## Hg3ZnTe4 (P-4m2), (001) plane strained biaxially by +1.2%
Stillinger-Weber (force field) results
remark: without LO-TO splitting
highest optical phonon frequency at Γ: 254 cm^-1

## Mg2Cd2Zn3S7 (R3m)
DFT (PBE) results
mass per unit volume: 3.632 g/cm³
average nearest-neighbor distance: 2.411 angstrom
unit-cell edge length a: 3.993 angstrom
c: 68.95 angstrom
S-site bond length averaged over the 4 nearest neighbours: 2.453 angstrom

## ScGa2AlO6 (R3)
DFT (PBE) results
Voigt–Reuss–Hill shear modulus: 88.41 GPa
isotropic Young's modulus in the Voigt–Reuss–Hill (VRH) scheme: 229.9 GPa
elastic stiffness c11: 348.9 GPa
elastic stiffness c12: 160.3 GPa
elastic stiffness c13: 107.0 GPa

## Sr2CuTeO6 (I4/m)
r2SCAN+rVV10 results
elastic stiffness c44: 47.29 GPa
maximum spin magnetic moment on a single atom: 0.696 μB
Poisson's ratio (Voigt–Reuss–Hill average): 0.318
longitudinal wave velocity of the polycrystalline aggregate: 5.899 km s⁻¹
polycrystalline transverse sound velocity: 3.050 km s⁻¹
elastic-constant Debye temperature T_D: 439.0 K
experimental value: ordered moment = 0.69 μB (tetragonal double perovskite, powder, for Cu, 1.5 K, neutron diffraction), Debye temperature = 381 K (polycrystal, calorimetric, T^3 term of the heat capacity below 10 K)

## TaTi3Si2Ge2 (Pmmm)
BLYP results
cell volume per atom: 16.7 Å³ per atom

## Au2SiP2 (Cmcm), under an applied pressure of 3 GPa
r2SCAN meta-GGA results
cell volume per atom: 19.1 Å³ per atom

## Sr2MgMoO6 (I4/m), uniaxially strained by +2.4% along [100]
PET-OMat-S (machine-learned potential) results
strain-induced change in total energy: 3.999 meV atom⁻¹
applied uniaxial stress (σ > 0 for tension): 4.168 GPa

## ReSSe (P-3m1)
DFT-LDA results
average DOS within approximately ±0.2 eV of the Fermi level: 0.628 states/eV per atom

## GeP, 2D slab, biaxial in-plane strain ε = +1.5%
DFT-LDA results
average nearest-neighbor distance: 2.335 angstrom
vertical distance between the top and bottom atoms: 4.843 angstrom
shortest Ge nearest-neighbour distance: 2.325 angstrom
maximum distance from Ge to its first-shell neighbors: 2.452 angstrom

## Pt5PdGe2Si (Amm2), (001) plane strained biaxially by +0.8%
DFT (PBEsol) results
average DOS within approximately ±0.2 eV of the Fermi level: 0.213 states/eV per atom
strain-induced change in total energy: 1.054 meV atom⁻¹
direction-averaged in-plane stress σ_ip (positive for tension): 1.371 GPa

## Mg2ZnS3 (P-3m1)
HSE06 hybrid DFT results
calculated VBM–CBM gap: 2.62 eV

## SbB3N4 (Imm2)
GFN1-xTB (tight binding) results
cell volume per atom: 13.4 Å³ per atom